Computed values

Crystal; Symmetry; System; Method; Result; measured
FeCo₆; R3̄, no. 148; -; a learned potential, quasi-harmonic to first order, on a structure that the potential relaxed and DFT didn't; thermal expansion coefficient along the c axis at 300 K from a machine-learned potential 12.1 ppm/K; -
SrMgB₂O₅; P2₁/c, no. 14; -; r2SCAN; net magnetic moment μ 0.00 μB per atom; -
AsTeS₃; P2₁/m, no. 11; -; LDA; "calculated density 4.61 g/cm³; decomposition energy ΔEd (compound minus competing phases) 68 meV atom⁻¹; DOS(EF) 0.22 per eV per atom"; -
ThMg; P4/nmm; (001) surface; r2SCAN; work function 3.35 eV; -
HgGa₄As₄Se; R3m, no. 160; -; r2SCAN+rVV10; "lattice thermal conductivity κa at 300 K from r2SCAN BTE calculations 5.18 W/(m K); r2SCAN lattice thermal conductivity κL in the b direction at 300 K from the phonon Boltzmann equation 5.18 W/(m K); lattice contribution to the c-axis thermal conductivity at 300 K from Boltzmann transport theory at the r2SCAN level 0.93 W/(m K); Λ at κ_cum/κL = 0.5 (r2SCAN phonon BTE, 300 K) 18.4 nm; isotopically pure average lattice thermal conductivity at 300 K (r2SCAN, BTE) 3.82 W/(m K); proportion of heat-carrying phonon scattering due to four-phonon interactions in an r2SCAN BTE calculation at 300 K 20.1 %"; -
Zn₂MnPd₂O₈; C2/m, no. 12; -; r2SCAN; "site magnetic moment (max.) 2.53 Bohr magnetons; saturation magnetization 0.00 T; ferromagnetic stabilization energy relative to the lowest competing magnetic order -1 meV per magnetic atom"; -
HfPtAu(111) surface; P4/nmm, no. 129; -; r2SCAN; surface formation energy 1.68 J/m²; -
CoP₂; P2₁/c, no. 14; -; HSE06; calculated energy band gap 0.77 eV; band gap = 0.34 eV (powder, temperature dependence of resistivity)
Hf₂N; P4₂/mnm, no. 136; -; HSE06, intrinsic part, bands filled at 300 K; "HSE06 SHC -294 ħ/e S/cm; SHC for spin along the spin-current direction (HSE06) 245 ħ/e S/cm"; -
Zr2Fe3Ir; R-3m; -; r2SCAN; "calculated density 9.67 g/cm³; decomposition energy ΔEd (compound minus competing phases) -3 meV atom⁻¹; E_coh per atom 5.85 eV atom⁻¹; DOS(EF) 0.68 per eV per atom"; -
BaIn₂Al₂(112) surface; I4/mmm, no. 139; -; r2SCAN; surface formation energy 0.60 J/m²; -
Ga2GeSe; I-42d; -; r2SCAN, on the structure from HSE06; optical relative permittivity at the r²SCAN level 12.51; -
Gd₂Mo₄O₁₅; P1̄, no. 2; -; HSE06; calculated direct band gap 3.84 eV; -
Fe₂Pt₅(201) surface; C2/c, no. 15; -; r2SCAN; surface formation energy 1.66 J/m²; -
Nd₃As₂Se; Immm, no. 71; -; r2SCAN with the coupling to phonons; γ (r2SCAN, with SOC correction if any) 4.65 mJ/(mol K²); -
Sc₈GaS₄; I4/m, no. 87; -; isotropic Eliashberg theory in r2SCAN; isotropic Eliashberg Tc 0.0 K; -